PBEsol predicts that WMoO6 (space group P4cc) has a theoretical largest energy gap near the Fermi level of 0.751 eV and a theoretical energy separation between the highest filled and lowest empty states of 0.751 eV.
HSE06@PBE gives InGa2Al3N6 (space group Cm) a theoretical largest energy gap near the Fermi level of 3.373 eV and a theoretical energy separation between the highest filled and lowest empty states of 3.373 eV.
LDA gives the neutral fluorine interstitial in CuAu-ordered InGaP2 (32-atom cell) a theoretical largest energy gap near the Fermi level of 0.526 eV and a theoretical energy separation between the highest filled and lowest empty states of 0.000 eV. As measured, undoped InGaP2 (alloy, F-43m) has a band gap of 1.9 eV (295 K).
HSE06@PBE predicts that InGaAl2O6 (space group R3) has a theoretical largest energy gap near the Fermi level of 4.770 eV and a theoretical energy separation between the highest filled and lowest empty states of 4.770 eV.